1. CaMg2P2 (space group P-3m1): r2SCAN meta-GGA gap slope with pressure -24.5 meV/GPa, theoretical gap slope with log volume 1.49 eV, theoretical least direct gap slope with log volume -0.51 eV, hydrostatic bulk modulus 61.0 GPa
2. BaLaCoTaO6 (space group Cm): r2SCAN+U gap slope with pressure -17.7 meV/GPa, theoretical gap slope with log volume 2.67 eV, theoretical least direct gap slope with log volume 2.27 eV, log moment slope with log volume 0.00, hydrostatic bulk modulus 151 GPa
3. TbInO3 (space group P63cm): r2SCAN meta-GGA (remark: 4f levels left out) gap slope with pressure 23.1 meV/GPa, theoretical gap slope with log volume -3.70 eV, theoretical least direct gap slope with log volume -3.94 eV, hydrostatic bulk modulus 160 GPa
4. Ge2SiF8 (space group C2/m): r2SCAN+rVV10 gap slope with pressure -57.9 meV/GPa, theoretical gap slope with log volume 1.49 eV, theoretical least direct gap slope with log volume 1.40 eV, hydrostatic bulk modulus 25.8 GPa
5. Sr5Bi3F (space group I4/mcm): r2SCAN+rVV10 gap slope with pressure 42.2 meV/GPa, theoretical gap slope with log volume -1.45 eV, theoretical least direct gap slope with log volume -1.45 eV, hydrostatic bulk modulus 34.4 GPa
6. C8H6ClN3O (space group P-1): r2SCAN+rVV10 gap slope with pressure -107 meV/GPa, theoretical gap slope with log volume 1.45 eV, theoretical least direct gap slope with log volume 1.34 eV, hydrostatic bulk modulus 13.6 GPa
7. Ba3Bi2 (space group I-42d): r2SCAN+rVV10 gap slope with pressure -69.2 meV/GPa, theoretical gap slope with log volume 1.64 eV, hydrostatic bulk modulus 23.7 GPa
8. Ba3IrO6 (space group P4/mnc): r2SCAN meta-GGA gap slope with pressure -10.8 meV/GPa, theoretical gap slope with log volume 1.09 eV, theoretical least direct gap slope with log volume 0.83 eV, log moment slope with log volume 0.10, hydrostatic bulk modulus 101 GPa
9. Sr2GaIrO6 (space group P21/c): r2SCAN meta-GGA gap slope with pressure -8.7 meV/GPa, theoretical gap slope with log volume 1.54 eV, theoretical least direct gap slope with log volume 1.20 eV, log moment slope with log volume 0.29, hydrostatic bulk modulus 176 GPa
10. Li2VO2(PO4) (space group Pna21): r2SCAN meta-GGA gap slope with pressure 8.9 meV/GPa, theoretical gap slope with log volume -0.60 eV, theoretical least direct gap slope with log volume -1.09 eV, hydrostatic bulk modulus 67.5 GPa
11. BaCN2 (space group R-3m): r2SCAN meta-GGA gap slope with pressure 37.4 meV/GPa, theoretical gap slope with log volume -1.89 eV, theoretical least direct gap slope with log volume -3.46 eV, hydrostatic bulk modulus 50.5 GPa; vs observed: BaCN2 (tetragonal, I4/mcm): bulk modulus 69 GPa (powder, 300 K, high-pressure synchrotron X-ray diffraction in diamond anvil cell)
12. C10H10BrNS (space group P-1): r2SCAN+rVV10 gap slope with pressure 102 meV/GPa, theoretical gap slope with log volume -1.20 eV, theoretical least direct gap slope with log volume -1.25 eV, hydrostatic bulk modulus 11.8 GPa